Calculated properties

TlPO4 [I-4] by HSE06 → calculated minimum vertical gap between the valence and conduction bands 4.38 eV
Ni4AlO8 [P-1] by r2SCAN+U → E_f -1.3 eV/atom
LuCrF5 [P-1] by r2SCAN+U+rVV10 → largest atom-resolved magnetic moment 3.02 Bohr magnetons, volume magnetization μ0M 0.00 T, magnetic energy difference ΔE = E_other − EFM (lowest-energy other order) -1 meV per magnetic atom
LiBeF3 [P212121] by PBE → ρ_calc 1.99 g/cm3, signed distance to the hull of all other phases (positive above) 25 meV per atom, E_coh 4.90 eV/atom
LiCu3Ru2O6 [C2/m] by r2SCAN → E_f -1.1 eV/atom
Li2BC [P3m1] by r2SCAN → ρ_calc 1.52 g/cm3, signed distance to the hull of all other phases (positive above) 14 meV per atom, E_coh 4.56 eV/atom, density of states at the Fermi level 0.13 per eV per atom
BaMnSb2 [I4/mmm] by r2SCAN → average volume per atom 31 Å³/atom [experiment: volume = 31.22 Å³/atom (diffraction)]
EuAgAs [P63/mmc] by r2SCAN → E_f -0.9 eV/atom
Mn(AsF6)F2 [C2] by r2SCAN+U → ρ_calc 3.76 g/cm3, signed distance to the hull of all other phases (positive above) 71 meV per atom
CsLi3Hg2S4 [I-4m2] by G0W0 from r2SCAN (with r2SCAN's spin-orbit coupling added) → calculated direct bandgap Eg,dir (G0W0 with SOC) 2.66 eV, lowest direct bandgap relative to the fundamental bandgap (one-shot GW with spin-orbit interaction) 0.00 eV
AgRuF6 [R-3] by r2SCAN → largest atom-resolved magnetic moment 1.58 Bohr magnetons, volume magnetization μ0M 0.00 T, magnetic energy difference ΔE = E_other − EFM (lowest-energy other order) -2.5 meV per magnetic atom
SnS4 [P-1] by derived from the RPA on formation and cohesion (on PBEsol's orbitals) → ΔEf per S atom (RPA) -0.34 eV